First-principles data

PET-MAD-S 1.6 (machine-learned potential) run on monoclinic ordered Ba0.5Ca0.5GaBi (space group P2/m) finished: energy of formation = -0.67 eV/atom
PBE run on CoAuIn2 (space group Cmmm), +1% biaxial strain in the (100) plane (remark: doubtful) finished: net moment = 0.27 μB/atom
PBE+D3(BJ) run on 3R-WS2 (space group R3m), at 3 GPa finished: change in volume = -4.630 %
PW91 run on hawleyite (CdS), -3% [001] uniaxial strain finished: energy relative to the unstrained cell = 1.945 meV/atom, uniaxial stress, positive in tension = -0.717 GPa
PBE+D3(BJ) run on trigonal ordered TiSe0.5Te1.5 (space group P3m1) finished: elastic constant C33 = 47.43 GPa, elastic constant C44 = 8.19 GPa, Poisson's ratio (Hill average) = 0.346
PBE run on monoclinic NbYO4 (space group P21) finished: computed smallest direct gap = 2.897 eV; vs observed: NbYO4 (C2/c): optical gap 4.3 eV (luminescence excitation spectrum)
GLLB-SC run on orthorhombic ordered Mg0.5Cd0.5Se0.25Te0.75 (space group Fmm2), (001)-plane biaxial strain: +0.8% finished: computed band gap = 2.64 eV
PBE+U run on orthorhombic Fe2Na2Ge2O7 (space group Ama2) finished: lattice constant a = 14.21 Å, lattice constant b = 9.852 Å, lattice constant c = 5.323 Å
PET-OMAD-S+D3(BJ) (machine-learned potential) run on orthorhombic Si2GeO6 (space group C222), (001)-plane biaxial strain: -2% finished: volume = 14.3 Å³/atom
PET-OMAD-S+D3(BJ) (machine-learned potential) run on trigonal ScGa5N6 (space group P3m1) (remark: without LO-TO splitting) finished: top optical phonon = 727 cm-1
HSE06@PBE run on monoclinic SnSi2Ge3 (space group Cc), (001)-plane biaxial strain: +0.75% finished: computed band gap = 0.90 eV
PBE+D3(BJ) run on orthorhombic SbB5N6 (space group Amm2) finished: volume = 10.4 Å³/atom
PBEsol0 run on hexagonal HgPbSe2 (space group P-6m2), at 0.5 GPa finished: computed band gap = 0.71 eV
LDA run on orthorhombic Al8CuNi6Pt (space group Pmmm), -1.5% [001] uniaxial strain finished: lattice constant a = 2.876 Å, lattice constant b = 5.772 Å, lattice constant c = 11.45 Å, density = 7.221 g/cm³, mean distance to the nearest neighbour = 2.470 Å, shortest distance from Ni to its first shell of neighbours = 2.444 Å
WC run on monoclinic V4Cu2O11 (space group C2/m) (remark: doubtful: the gap is so narrow that the bands may be crossed or inverted) finished: computed smallest direct gap = 0.097 eV
PBE+D3(BJ) run on trigonal SnVSe4 (space group P-3m1), -2% [11-20] uniaxial strain finished: density of states within about 0.4 eV of the Fermi level = 0.475 states/eV per atom, spin polarisation near the Fermi level = 66.63 %, largest spin moment on one atom = 1.308 μB, energy relative to the unstrained cell = 2.401 meV/atom, uniaxial stress, positive in tension = -1.815 GPa
LDA run on Pt2Si (space group P63/mmc), at 6 GPa finished: density of states within about 0.2 eV of the Fermi level = 0.398 states/eV per atom
MACE-MPA-0 (machine-learned potential) run on Zn8S7Te (space group P3m1), +2.4% uniaxial strain along [11-20], other dimensions held finished: energy relative to the unstrained cell = 3.690 meV/atom, uniaxial stress, positive in tension = 2.274 GPa
PET-MAD-S 1.6 (machine-learned potential) run on monoclinic Cd3TeO6, (010)-plane biaxial strain: -1.5% finished: energy relative to the unstrained cell = 3.746 meV/atom, mean in-plane stress, positive in tension = -3.240 GPa
PET-MAD-S 1.6 (machine-learned potential) run on tetragonal CuMgPCl (space group I-4m2) finished: elastic constant C11 = 25.40 GPa, elastic constant C12 = 156.2 GPa, elastic constant C13 = 46.24 GPa, elastic constant C33 = 44.68 GPa, elastic constant C44 = 3.91 GPa
PBE+D2 run on trigonal SiNb2N3 (space group P-3m1) finished: density of states within about 0.4 eV of the Fermi level = 0.333 states/eV per atom
r²SCANh run on Ba2TiSnO6 (space group Pmm2), -1.5% biaxial strain in the (001) plane finished: computed band gap = 3.41 eV
PBE run on tetragonal ordered InCl0.5Br0.5 (space group P4/mmm) (remark: doubtful) finished: mean electron mass = 0.18 m_e
PBE run on MgHgF4 (space group Cmmm), -1.6% biaxial strain in the (100) plane finished: energy relative to the unstrained cell = 5.434 meV/atom, mean in-plane stress, positive in tension = -3.539 GPa
PBE0@PBE run on orthorhombic ordered Sr0.5Ca0.5HfO3 (space group Pmm2) finished: computed band gap = 6.45 eV
PBE+U run on tetragonal Pd2EuAs2 (space group P4/mmm) finished: largest spin moment on one atom = 6.725 μB
PBE+D3(BJ) run on orthorhombic Sn2Au2CuAg (space group Immm) finished: volume = 19.2 Å³/atom
PET-MAD-S 1.6+D3(BJ) (machine-learned potential) run on BaCa2F6 (space group P-3m1) finished: energy of formation = -4.24 eV/atom
PET-OMat-S (machine-learned potential) run on Ni2GeSi (space group Pmm2) finished: volume = 12.4 Å³/atom
PBE run on monoclinic WTa5C2N4 (space group Cm) finished: energy of formation = -0.84 eV/atom
PBE run on orthorhombic SnSrO3 (space group Cmcm) finished: computed band gap = 2.13 eV; vs observed: SnSrO3 (Pnma): band gap 4.16 eV
GW (G0W0@PBE) run on tetragonal TiSrN2 (space group P4/nmm) finished: computed band gap = 1.88 eV; vs observed: band gap 1.63 eV (polycrystal, optical absorption edge)